Computed values

## C15 NaPt2 in Fd-3m
PBEsol results
theoretical Eg: 0.0 eV

## Si8Ti2WZr in Amm2, No. 38, using the HfZrTi2Si8 cell parameters
r2SCAN results
mean nearest-neighbor separation: 2.539 angstrom
mean bond length between the W site and its 10 nearest neighbours: 2.758 angstrom

## Cs2Sn2Cl3Br3 in Pmmm
PBE+D3 results
theoretical minimum direct band gap: 0.507 eV
lab value: CsSnCl1.5Br1.5 (alloy, Pm-3m): band gap 2.26 eV (diffuse reflectance)

## MgO4Ti2 spinel in Fd-3m, No. 227
LDA results
N(E) within ~0.4 eV of EF: 0.590 states/eV per atom
largest local spin magnetic moment μ_spin: 0.000 μ_B

## Ge2S5Sc2 in P-3m1, No. 164
LDA results
direction-averaged hole mass mh (harmonic mean): 0.465 mₑ

## CoFeNi2 in I-4m2, No. 119
EAM (force field) results
GH: 63.11 GPa
aggregate Young's modulus Y (VRH): 167.3 GPa
elastic modulus C11: 199.2 GPa
elastic modulus C12: 137.6 GPa
elastic modulus C13: 144.6 GPa
elastic modulus C33: 190.6 GPa

## HfMg2O6Zr in Amm2, No. 38, under an applied pressure of 12 GPa
PBE results
cell volume per atom: 13 A^3/atom

## ordered InTe0.5S0.5 in Ama2, No. 40
PBEsol results
remark: doubtful: it includes the strain energy of another functional's geometry
energy relative to the Fmmm ordering: -14.20 meV atom⁻¹

## Se5Sn3Te, 2D sheet, using the Mo3Se5Te cell parameters
r2SCAN results
theoretical Eg: 0.0 eV

## CeLaRu2Sn2 in P-6m2, No. 187
r2SCAN results
remark: doubtful: it includes the strain energy of another functional's geometry
heat of formation: -0.4 eV/atom

## ZB gallium monoarsenide, -2% isotropic strain within the (001) plane
LDA results
direction-averaged hole mass mh (harmonic mean): 0.085 mₑ
strain-induced change in total energy: 7.358 meV atom⁻¹
average in-plane normal stress (+ tensile, − compressive): -2.646 GPa
lab value: unstrained GaAs (F-43m): hole mass 0.48 m_e

## Al3CoTaTi in Amm2, No. 38, +2.25% isotropic strain within the (010) plane
LDA results
theoretical Eg: 0.0 eV

## ordered In0.5Ga0.5N in Cm, No. 8, uniaxial strain ∥ [010]: +1%
GFN1-xTB (tight binding) results
strain-induced change in total energy: 0.494 meV atom⁻¹
σ_uniaxial (tensile > 0): 1.060 GPa

## 1T-TiSe2 in P-3m1
LDA results
cell volume per atom: 21 A^3/atom
lab value: volume 21.60 Å³/atom (diffraction)

## BaCl2O2Zr in P4mm, No. 99, under an applied pressure of 8 GPa
PET-OMat-S (machine-learned potential) results
cell volume per atom: 17 A^3/atom

## NbS3SeW in Cm, No. 8
GFN1-xTB (tight binding) results
theoretical Eg: 0.0 eV

## CsErSe4 in P4/nbm, No. 125, uniaxial strain ∥ [001]: +0.8%
PBEsol results
remark: not the ground state
lattice constant a: 6.125 angstrom
length of lattice vector c: 9.061 angstrom
calculated density: 6.018 g/cm³
mean nearest-neighbor separation: 2.703 angstrom
shortest Er–X distance (X in the first shell): 2.942 angstrom
longest center-to-vertex distance in the Er coordination polyhedron: 2.942 angstrom

## OTe3Zn4 in Cm, No. 8
WC results
remark: doubtful: it includes the strain energy of another functional's geometry
heat of formation: -0.5 eV/atom

## AlGaAs2 in F-43m
LDA results
theoretical Eg: 0.5 eV

## N4Ta3W in Imm2, No. 44, -2% isotropic strain within the (010) plane
SevenNet-l3i5 (machine-learned potential) results
cell volume per atom: 10 A^3/atom

## S2Se2SnZr in Cm, No. 8, +2.4% isotropic strain within the (100) plane
PBE+D3(BJ) results
cell volume per atom: 24 A^3/atom

## GeSiTa in I4mm, No. 107
PBE results
total DOS at the Fermi energy: 0.281 states/eV per atom
mean Fermi speed: 7.797 10⁵ m/s

## Li2SnV3O8 in Cc
PBE+U results
lattice constant a: 5.968 angstrom
lattice parameter b: 10.42 angstrom
length of lattice vector c: 9.801 angstrom
cell angle beta (conventional cell): 90.10 deg

## ordered PtGe0.5Si0.5 in P2_1, No. 4
PBE results
N(E) within ~0.2 eV of EF: 0.315 states/eV per atom

## B2CoMn in Pmn2_1, No. 31, uniaxial strain ∥ [001]: -2.4%
CHGNet 0.3.0 (machine-learned potential) results
strain-induced change in total energy: 1.815 meV atom⁻¹
σ_uniaxial (tensile > 0): -3.367 GPa

## ordered Ga0.5Al0.5P in R3m, No. 160, R3m site ordering, fraction of unlike pairs = 38%
GFN1-xTB (tight binding) results
cell volume per atom: 22 A^3/atom

## ClCsO3 in R3m, No. 160
PBEsol results
theoretical Eg: 5.2 eV

## Ge4TaW in Cmmm, No. 65
PET-OMAD-S (machine-learned potential) results
remark: without LO-TO splitting
highest optical phonon frequency at Γ: 234 1/cm

## LaSb2As3 in P-6m2, -0.75% biaxial strain in the (10-10) plane
PET-OMAD-S (machine-learned potential) results
strain-induced change in total energy: 0.782 meV atom⁻¹
average in-plane normal stress (+ tensile, − compressive): -0.633 GPa

## AlAs3In6P4 in R3m, No. 160, uniaxial strain ∥ [0001]: +0.5%
PBEsol results
mean strain normal to the load axis: -0.116 %

## HAlO2, sheet, -1.2% uniaxial strain in its plane, at right angles to a shortest lattice vector
revPBE results
direction-averaged hole mass mh (harmonic mean): 0.794 mₑ
strain-induced change in total energy: 0.933 meV atom⁻¹
uniaxial membrane stress (negative in compression): -1.920 N/m

## ErMo4Nb in F-43m, No. 216, uniaxial strain ∥ [110]: +2%
PBEsol results
N(E) within ~0.2 eV of EF: 1.303 states/eV per atom
DOS spin polarization near EF: -55.47 %
largest local spin magnetic moment μ_spin: 2.684 μ_B
strain-induced change in total energy: 2.805 meV atom⁻¹
σ_uniaxial (tensile > 0): 2.732 GPa